Simulation summary

At the PET-OMat-S (machine-learned potential) level, AlBN₂ (P-4m2, tetragonal) shows an average volume per atom of 8 Å³/atom.
According to PBEsol, CaSc₂Pt₃ (P4/mmm, tetragonal) has an average volume per atom of 18 Å³/atom.
According to r2SCAN+D3(BJ)-ATM, YScGe2O7 (C2) (-1.6% biaxial strain in the (001) plane) has an average volume per atom of 13 Å³/atom.
According to HSE06, CoNi₂Mn (R-3m, rhombohedral) has an average volume per atom of 12 Å³/atom.
At the AM05 level, Mg₄RhAg (P4/mmm, tetragonal) shows an average volume per atom of 18 Å³/atom.
According to HSE06, Ga3B2NP4 (R3m) has an average volume per atom of 15 Å³/atom.
According to PET-OMat-S (machine-learned potential), TiIrZnAl (F-43m, cubic) has an average volume per atom of 15 Å³/atom.
At the r2SCAN level, Al5InAs6 (P-31m) (-2% uniaxial strain along [1-100]) shows an average volume per atom of 19 Å³/atom.
According to PBEsol, SrTlAlTeSe₃ (Aem2, orthorhombic) has an average volume per atom of 30 Å³/atom.
At the r2SCAN level, Mo₂PdSi₃ (Amm2, orthorhombic) shows an average volume per atom of 14 Å³/atom.
At the SevenNet-l3i5 (machine-learned potential) level, HfCuAl (P4/nmm, tetragonal) shows an average volume per atom of 17 Å³/atom.
At the PBEsol level, Mo₃AlGa₂Sb₃ (Fmm2, orthorhombic) ((100) plane strained biaxially by -2.4%) shows an average volume per atom of 16 Å³/atom.
According to PBEsol, Pb₂Te₅ (C2/m, monoclinic) has an average volume per atom of 34 Å³/atom.
At the r2SCAN level, Ga₂BiSb (P-4m2, tetragonal) shows an average volume per atom of 30 Å³/atom.
At the LDA level, CoTeI (Pmmn, orthorhombic) ([100] axis strained uniaxially by +0.8%) shows an average volume per atom of 25 Å³/atom.
According to PBEsol, In₃Al₂As₂Bi₃ (Imm2, orthorhombic) has an average volume per atom of 31 Å³/atom.
According to HISS, NbRhCo2Ni2 (Imm2) (remark: doubtful) has an average volume per atom of 13 Å³/atom.
According to MACE-MPA-0+D3(BJ) (machine-learned potential), ScZrTaO6 (P42nm) (+2.4% biaxial strain in the (001) plane) has an average volume per atom of 13 Å³/atom.
According to PET-MAD-S 1.6 (machine-learned potential), B1 TiC has an average volume per atom of 10 Å³/atom. Experiment gives TiC (Fm-3m) a volume of 10.13 Å³/atom (diffraction).
At the WC level, Ti₃TaIn₂ (P-3m1, trigonal) shows an average volume per atom of 18 Å³/atom.
At the AM05 level, hexagonal WC shows an average volume per atom of 10 Å³/atom. When it is measured, the volume is 10.38 Å³/atom (300 K, diffraction).
According to r2SCAN, ordered Rb₀.₂₅K₀.₅Na₀.₂₅Br (P2/m, monoclinic) ((001) plane strained biaxially by +1.5%) has an average volume per atom of 36 Å³/atom.
At the LDA level, H₅NCl₂ (Imm2, orthorhombic) (under 2 GPa) shows an average volume per atom of 12 Å³/atom.
At the TM level, CsYO2 (P63/mmc) shows an average volume per atom of 18 Å³/atom.